* NbPt2S2Te4 (P3m1, #156), ε_biax = +2% in the (0001) plane: DFT (LDA) D(E) averaged from about 0.2 eV below to about 0.2 eV above EF 0.608 states/eV per atom
* SrZn2N2 (P2/m, #10): rev-vdW-DF2 D(E) averaged from about 0.2 eV below to about 0.2 eV above EF 0.211 states/eV per atom
* HfTaC2 (P4/mmm, #123), with the lattice vectors of TiTaC2: DFT (r2SCAN) D(E) averaged from about 0.2 eV below to about 0.2 eV above EF 0.234 states/eV per atom, mean Fermi speed 8.824 10⁵ m/s, G_Hill 277.4 GPa, Young's modulus (Voigt–Reuss–Hill average) 683.2 GPa, C11 767.9 GPa, C12 326.6 GPa [measured: unstrained HfTaC2 (alloy, Fm-3m): Young's modulus 549 GPa (95.7% dense)]
* Mg2HgZnS4 (P4mm): DFT (r2SCAN) (remark: doubtful: it relaxed to a cell whose proportions differ from the given one's by over 8%) D(E) averaged from about 0.2 eV below to about 0.2 eV above EF 0.073 states/eV per atom
* CuSn3O4 (P4mm, #99), ε_biax = +0.8% in the (001) plane: r²SCAN+rVV10 D(E) averaged from about 0.2 eV below to about 0.2 eV above EF 0.202 states/eV per atom
* MoReS2Te2 (P-6m2): PBE+rVV10L D(E) averaged from about 0.2 eV below to about 0.2 eV above EF 0.365 states/eV per atom
* WIrO6 (P4/mmm, #123), ε_biax = -1% in the (100) plane: DFT (LDA) D(E) averaged from about 0.2 eV below to about 0.2 eV above EF 0.389 states/eV per atom
* tantalum dioxide (Fm-3m, #225), at 6 gigapascals: DFT-PBEsol D(E) averaged from about 0.2 eV below to about 0.2 eV above EF 1.329 states/eV per atom, mean Fermi speed 1.955 10⁵ m/s
* Ag (R-3m), at 4 GPa: DFT-PBEsol D(E) averaged from about 0.2 eV below to about 0.2 eV above EF 0.270 states/eV per atom, mean Fermi speed 13.03 10⁵ m/s
* antiperovskite Cr3GaN, +3% [111] uniaxial strain, lateral dimensions fixed: DFT (LDA) D(E) averaged from about 0.2 eV below to about 0.2 eV above EF 0.999 states/eV per atom, energy relative to the unstrained structure 11.54 meV atom⁻¹, σ_uniaxial (tensile > 0) 11.24 GPa
* CuCdSe2 (R3m): DFT (r2SCAN) D(E) averaged from about 0.2 eV below to about 0.2 eV above EF 0.567 states/eV per atom, mean Fermi speed 4.041 10⁵ m/s
* CdGa2As2 (Cmmm, #65): r²SCAN+D3(BJ) (remark: doubtful) D(E) averaged from about 0.2 eV below to about 0.2 eV above EF 0.381 states/eV per atom